Calculated properties

Tl3TaTeS3 (R3m) by r2SCAN+rVV10 -> density 6.96 g cm⁻³, E<sub>compound</sub> − E<sub>competing</sub> phases 57 meV/atom, cohesion energy 4.07 eV/atom
ordered Ba<sub>0.5</sub>Sr<sub>0.5</sub>ZrO<sub>3</sub> (Fm-3m) by r2SCAN+rVV10 -> total magnetic moment per atom 0.00 μB/atom
1e15 cm⁻³ doped Al<sub>3</sub>GaAs<sub>4</sub> of thickness 1.15 µm by VASP (mBJ) (remark: an upper limit) -> log10 of the tunneling current density at breakdown -20 A/cm²
antimony-doped WSe<sub>2</sub> with a dopant concentration of 10^18.5 cm⁻³, annealed at 475 °C after growth at 800 °C, an anion share of 1 and a hydrogen partial pressure of 10^−1.5 bar by VASP (PBEsol) -> log₁₀ of the hole density in cm⁻³ 18.19, thermal ionisation energy of the acceptor 0.0789 eV, log₁₀(solubility/cm⁻³) 10.70, dopant supersaturation 1.68 eV
system with formula (HF)<sub>3</sub>(H<sub>2</sub>S)(NH<sub>2</sub>F) by counterpoise-corrected MP2/CBS with CCSD(T) correction for pairs and strains -> E<sub>b</sub> per molecule 27.4 kJ/mol
aluminium arsenate (Pnma) by NEVPT2 -> Cr³⁺ ⁴T2 band energy 2.01 eV, Cr³⁺ ⁴T1(F) band energy 3.17 eV
cesium yttrium magnesium selenide CsYMgSe<sub>3</sub> (Cmcm) by r2SCAN -> total magnetic moment per atom 0.00 μB/atom
TlPb<sub>2</sub>Cl<sub>4</sub>F<sub>3</sub> (C2/m) by r2SCAN -> electronic part of the relative permittivity at the r²SCAN level 3.39
intermetallic LaPd<sub>2</sub>Zn<sub>2</sub> (I4/mmm) by r2SCAN -> density 8.24 g cm⁻³, E<sub>compound</sub> − E<sub>competing</sub> phases 33 meV/atom, cohesion energy 3.68 eV/atom, density of states at the Fermi level 0.46 per eV per atom
zirconium pentatelluride (Cmcm) by r2SCAN+rVV10 -> calculated E<sub>g</sub> 0.00 eV [experiment: band gap 0.01 eV (orthorhombic Cmcm, single crystal, 2 K, magneto-optical transmission)]
alpha-BiBO (C2) by an optimally tuned hybrid (PBE-based) -> tuned fraction of short-range exact exchange 28.7 %, spread of the WF selected for tuning 0.91 Å²
cesium platinum hydride Cs<sub>2</sub>PtH<sub>4</sub> (P4<sub>2</sub>/mnm) by r2SCAN+rVV10 -> mean atomic volume 23.1 Å3/atom
sodium dysprosium chloride Na<sub>2</sub>DyCl<sub>5</sub> (P2<sub>1</sub>/c), temperature: 800 by PET-OMat corrected by r2SCAN+rVV10, by classical dynamics at 300 K -> linear expansion coefficient α at room temperature from MD with a DFT-corrected force field 39.3 ppm/K
yttrium titanium silicide YTiSi (P4/nmm), (001) facet by r2SCAN -> surface energy σ 0.83 J/m2
Pb<sub>2</sub>CdTeO<sub>6</sub> (P2<sub>1</sub>/c) by r2SCAN -> density 8.80 g cm⁻³, E<sub>compound</sub> − E<sub>competing</sub> phases 15 meV/atom, cohesion energy 3.87 eV/atom [experiment: Pb2CdTeO6 (monoclinic): density 8.932 g/cm³ (calculated from X-ray cell)]
Ag3NbSe4 (P-43m) by derived from our DFT code (HSE06), and from the study of doping limits (r2SCAN+rVV10, against HSE06's band edges) -> energy difference between the n-type and p-type doping limits 1.21 eV